First-principles data

## TaVS5 [Pm], at 5 GPa
DFT (PBE) results
mean atomic volume: 19.4 Å³/atom

## NiSi2 [Fm-3m], +1.2% uniaxial strain along [001]
MACE-MPA-0 (machine-learned potential) results
mean atomic volume: 13.5 Å³/atom
observed: unstrained NiSi2 (Fm-3m): volume = 13.17 Å³/atom (diffraction)

## NbReGe$_2$Si$_2$ [Cm], +0.5% biaxial strain in the (001) plane
MACE-MPA-0 (machine-learned potential) results
mean atomic volume: 14.6 Å³/atom

## GaAlNAs [P3m1], +1.5% uniaxial strain along [1-100]
DFT (PBEsol) results
mean atomic volume: 16.6 Å³/atom